Simulation summary

Compound & Symmetry & Case & Theory & Remark & Result & observed \\
\hline
Cu₂HfTe₃ & C2/m & uniaxial strain ∥ [100]: -1.2% & BEEF-vdW & - & volume 25.6 Å3/atom & unstrained Cu2HfTe3 (C2/m): volume = 24.42 Å³/atom (diffraction) \\
SrMgCu2As2 & P-3m1 & - & PET-MAD-S 1.6 (machine-learned potential) & without LO-TO splitting & maximum zone-center phonon frequency (no LO-TO splitting) 228 1/cm & - \\
Ca2FeRu3Si2P2 & Ima2 & - & DFT (r2SCAN) & - & formation energy -0.82 eV per atom & - \\
HfTi3Si2C6 & P3m1 & +0.8% uniaxial strain along [11-20] & DFT (PBEsol) & doubtful & electron band mass 0.75 m₀ & - \\
Ta₃Nb₇ & C2/m & biaxially strained by -0.5% in the (010) plane & DFT (PBEsol) & - & volume 17.5 Å3/atom & - \\
Sc₃Ni₂Al & P4/mmm & - & DFT (PBEsol) & - & bulk modulus B 101 GPa & - \\
GdSnO & P4/nmm & - & DFT (PBEsol) & - & formation energy -2.25 eV per atom & - \\
Hf₂NbSe₂Te₄ & P3m1 & biaxially strained by +3% in the (0001) plane & revTPSS & - & near-Fermi-level density of states (DOS, window half-width ≈ 0.2 eV) 0.424 states/eV per atom & - \\